Simulation summary

1. zinc blende carborundum, substitutional sulfur on the carbon site (S(C)), charge +2, no free-carrier scattering, 1e20 defects/cm³: PBEsol (partly with r²SCAN force constants) + T-matrix and Boltzmann transport (remark: the same calculation in r2SCAN missed its lab check on dopants that give free carriers; the defect's scattering is probably a little low; may not be converged in the phonon mesh) 200 K lattice thermal conductivity 479 W/mK, 400 K lattice thermal conductivity 215 W/mK, 600 K lattice thermal conductivity 143 W/mK
2. cubic BAs [F-43m]: PBEsol (partly with r²SCAN force constants) + Boltzmann transport (3- and 4-phonon and isotope scattering) (remark: only informally compared with measurements) 200 K lattice thermal conductivity 2260 W/mK, 300 K lattice thermal conductivity 1260 W/mK, 400 K lattice thermal conductivity 776 W/mK, 600 K lattice thermal conductivity 386 W/mK [experiment: thermal conductivity = 1320 W/(m K) (295 K)]
3. wurtzite zinc(II) oxide, substitutional arsenic on the oxygen site (As(O)), neutral, 1 unpaired electron, 1e20 defects/cm³, averaged over directions: r²SCAN + T-matrix and Boltzmann transport (remark: this method missed its lab check; leaves out scattering by the defect's spin or reorientation) 200 K lattice thermal conductivity 33.7 W/mK, 400 K lattice thermal conductivity 19.2 W/mK, 600 K lattice thermal conductivity 13.3 W/mK
4. cubic carbon [Fd-3m], interstitial lithium (Li(i)), charge -1, no free-carrier scattering, 1e20 defects/cm³: r²SCAN + T-matrix and Boltzmann transport (remark: this method missed its lab check on dopants that give free carriers) 200 K lattice thermal conductivity 1860 W/mK, 400 K lattice thermal conductivity 611 W/mK, 600 K lattice thermal conductivity 461 W/mK
5. zinc blende aluminium phosphide, interstitial oxygen (O(i)), charge -2, no free-carrier scattering, 1e20 defects/cm³: PBEsol (partly with r²SCAN force constants) + T-matrix and Boltzmann transport (remark: the same calculation in r2SCAN missed its lab check on dopants that give free carriers; the defect's scattering is probably a little low) 200 K lattice thermal conductivity 62.5 W/mK, 400 K lattice thermal conductivity 33.9 W/mK, 600 K lattice thermal conductivity 23.8 W/mK
6. sapphire (aluminium oxide), substitutional beryllium on the aluminum site (Be(Al)), charge -1, Be relaxed off the site, no free-carrier scattering, 1e20 defects/cm³, averaged over directions: PBEsol (partly with r²SCAN force constants) + T-matrix and Boltzmann transport (remark: the same calculation in r2SCAN missed its lab check on dopants that give free carriers; the defect's scattering is probably a little low) 200 K lattice thermal conductivity 56.0 W/mK, 400 K lattice thermal conductivity 22.6 W/mK, 600 K lattice thermal conductivity 14.8 W/mK
7. ZB gallium(III) arsenide, substitutional boron on the arsenic site (B(As)), charge -2, no free-carrier scattering, 1e20 defects/cm³: PBEsol (partly with r²SCAN force constants) + T-matrix and Boltzmann transport (remark: the same calculation in r2SCAN missed its lab check on dopants that give free carriers; the defect's scattering is probably a little low) 200 K lattice thermal conductivity 41.1 W/mK, 400 K lattice thermal conductivity 20.8 W/mK, 600 K lattice thermal conductivity 13.7 W/mK
8. rutile SnO2 [P42/mnm], In on Sn's site, charge -1, no free-carrier scattering, 1e20 defects/cm³, averaged over directions: PBEsol (partly with r²SCAN force constants) + T-matrix and Boltzmann transport (remark: the same calculation in r2SCAN missed its lab check on dopants that give free carriers; the defect's scattering is probably a little low) 200 K lattice thermal conductivity 58.6 W/mK, 400 K lattice thermal conductivity 25.8 W/mK, 600 K lattice thermal conductivity 16.4 W/mK
9. wurtzite gallium(III) nitride, substitutional titanium on the gallium site (Ti(Ga)), charge +1, no free-carrier scattering, 1e20 defects/cm³, averaged over directions: r²SCAN + T-matrix and Boltzmann transport (remark: this method missed its lab check on dopants that give free carriers; the defect's scattering is probably a little low) 200 K lattice thermal conductivity 286 W/mK, 400 K lattice thermal conductivity 132 W/mK, 600 K lattice thermal conductivity 87.8 W/mK
10. wurtzite AlN [P63mc], Ta on Al's site, neutral, 2 unpaired electrons, 1e20 defects/cm³, averaged over directions: PBEsol (partly with r²SCAN force constants) + T-matrix and Boltzmann transport (remark: the same calculation in r2SCAN missed its lab check; leaves out scattering by the defect's spin or reorientation) 200 K lattice thermal conductivity 117 W/mK, 400 K lattice thermal conductivity 79.4 W/mK, 600 K lattice thermal conductivity 60.0 W/mK
11. alpha-gallia, substitutional phosphorus on the gallium site (P(Ga)), neutral, 1e20 defects/cm³, averaged over directions: r²SCAN + T-matrix and Boltzmann transport (remark: this method missed its lab check) 200 K lattice thermal conductivity 22.5 W/mK, 400 K lattice thermal conductivity 10.6 W/mK, 600 K lattice thermal conductivity 7.09 W/mK
12. B1 magnesia, substitutional boron on the magnesium site (B(Mg)), charge -1, B relaxed off the site, no free-carrier scattering, 1e20 defects/cm³: HSE06 (partly with r²SCAN force constants) + T-matrix and Boltzmann transport (remark: the same calculation in r2SCAN missed its lab check on dopants that give free carriers; the defect's scattering is probably a little low) 200 K lattice thermal conductivity 52.5 W/mK, 400 K lattice thermal conductivity 29.0 W/mK, 600 K lattice thermal conductivity 19.8 W/mK
13. diamond cubic elemental silicon, interstitial iron (Fe(i)), neutral, 2 unpaired electrons, 1e20 defects/cm³: HSE06 (partly with r²SCAN force constants) + T-matrix and Boltzmann transport (remark: the same calculation in r2SCAN missed its lab check; leaves out scattering by the defect's spin or reorientation; from a small supercell, whose images affect the defect strongly) 200 K lattice thermal conductivity 146 W/mK, 400 K lattice thermal conductivity 74.4 W/mK, 600 K lattice thermal conductivity 51.2 W/mK
14. bixbyite In2O3 [Ia-3], Sn on In's site, S6-symmetric In site, charge +1, no free-carrier scattering, 1e20 defects/cm³: HSE06 (partly with r²SCAN force constants) + T-matrix and Boltzmann transport (remark: the same calculation in r2SCAN missed its lab check on dopants that give free carriers; the defect's scattering is probably a little low) 200 K lattice thermal conductivity 21.6 W/mK, 400 K lattice thermal conductivity 9.15 W/mK, 600 K lattice thermal conductivity 6.13 W/mK
15. germanium-I, substitutional platinum dopant (Pt(Ge)), neutral, 1e20 defects/cm³: HSE06 (partly with r²SCAN force constants) + T-matrix and Boltzmann transport (remark: the same calculation in r2SCAN missed its lab check; rough, as its electronic state depends on the k-points; rough, as an atom is too loosely held to be harmonic; the force constants are rough) 200 K lattice thermal conductivity 18.1 W/mK, 400 K lattice thermal conductivity 14.0 W/mK, 600 K lattice thermal conductivity 11.3 W/mK
16. rutile germanium oxide, substitutional sulfur on the oxygen site (S(O)), neutral, 1e20 defects/cm³, averaged over directions: r²SCAN + T-matrix and Boltzmann transport (remark: this method missed its lab check) 200 K lattice thermal conductivity 65.3 W/mK, 400 K lattice thermal conductivity 30.9 W/mK, 600 K lattice thermal conductivity 20.4 W/mK
17. m-zirconium oxide, substitutional arsenic on the zirconium site (As(Zr)), charge -1, no free-carrier scattering, 1e20 defects/cm³, averaged over directions: r²SCAN + T-matrix and Boltzmann transport (remark: this method missed its lab check on dopants that give free carriers; the defect's scattering is probably a little low; the host's anharmonic force constants fit less well than usual) 200 K lattice thermal conductivity 14.8 W/mK, 400 K lattice thermal conductivity 7.43 W/mK, 600 K lattice thermal conductivity 5.22 W/mK
18. baddeleyite-type hafnium dioxide, substitutional hydrogen on the oxygen site (H(O)), threefold O site, charge +1, no free-carrier scattering, 1e20 defects/cm³, averaged over directions: HSE06 (partly with r²SCAN force constants) + T-matrix and Boltzmann transport (remark: the same calculation in r2SCAN missed its lab check on dopants that give free carriers; the defect's scattering is probably a little low; the host's anharmonic force constants fit less well than usual) 200 K lattice thermal conductivity 18.9 W/mK, 400 K lattice thermal conductivity 8.99 W/mK, 600 K lattice thermal conductivity 6.11 W/mK
19. zinc blende GeSi, substitutional nickel on the germanium site (Ni(Ge)), ordered model, neutral, 1e20 defects/cm³: r²SCAN + T-matrix and Boltzmann transport (remark: this method missed its lab check; rough, as its electronic state depends on the k-points; the real, disordered material conducts heat much less well) 200 K lattice thermal conductivity 29.6 W/mK, 400 K lattice thermal conductivity 21.4 W/mK, 600 K lattice thermal conductivity 17.6 W/mK
20. cubic indium(III) arsenide [F-43m], substitutional scandium on the indium site (Sc(In)), neutral, 1e20 defects/cm³: HSE06 (partly with r²SCAN force constants) + T-matrix and Boltzmann transport (remark: the same calculation in r2SCAN missed its lab check) 200 K lattice thermal conductivity 23.8 W/mK, 400 K lattice thermal conductivity 13.2 W/mK, 600 K lattice thermal conductivity 8.94 W/mK
21. cubic boron nitride [F-43m], substitutional carbon on the nitrogen site (C(N)), charge -1, no free-carrier scattering, 1e20 defects/cm³: r²SCAN + T-matrix and Boltzmann transport (remark: this method missed its lab check on dopants that give free carriers; the defect's scattering is probably a little low) 200 K lattice thermal conductivity 1600 W/mK, 400 K lattice thermal conductivity 589 W/mK, 600 K lattice thermal conductivity 413 W/mK
22. zinc blende gallium(III) antimonide, substitutional carbon on the gallium site (C(Ga)), charge +1, no free-carrier scattering, 1e20 defects/cm³: r²SCAN + T-matrix and Boltzmann transport (remark: this method missed its lab check on dopants that give free carriers; the defect's scattering is probably a little low) 200 K lattice thermal conductivity 37.2 W/mK, 400 K lattice thermal conductivity 19.5 W/mK, 600 K lattice thermal conductivity 12.8 W/mK